Computed values

Ti (P6/mmm), +1% uniaxial strain along [1-100], other dimensions held; LDA; near-Fermi-level density of states (DOS, window half-width ≈ 0.2 eV): 0.988 states/eV per atom; ⟨vF⟩: 2.368 10⁵ m/s; ΔE vs. the undeformed cell: 0.547 meV per atom; σ (uniaxial, tension positive): 1.993 GPa
rock salt scandium mononitride, +0.8% uniaxial strain parallel to [110]; LDA; near-Fermi-level density of states (DOS, window half-width ≈ 0.2 eV): 0.035 states/eV per atom; ΔE vs. the undeformed cell: 0.879 meV per atom; σ (uniaxial, tension positive): 3.227 GPa
LaIr2 (Fd-3m); LDA; cell volume per atom: 18.2 Å³ per atom [measured: volume = 18.92 Å³/atom (diffraction)]
HfNbTiN3 (I4mm); r²SCAN; near-Fermi-level density of states (DOS, window half-width ≈ 0.2 eV): 0.316 states/eV per atom; direction-averaged Drude plasma frequency: 7.099 eV; in-plane Drude plasma frequency: 8.594 eV; Drude plasma energy ħω_p along the c axis: 1.865 eV; (ρλ)_avg over directions: 8.133 10⁻¹⁶ Ω m²; ρλ perpendicular to the c-axis: 5.595 10⁻¹⁶ Ω m²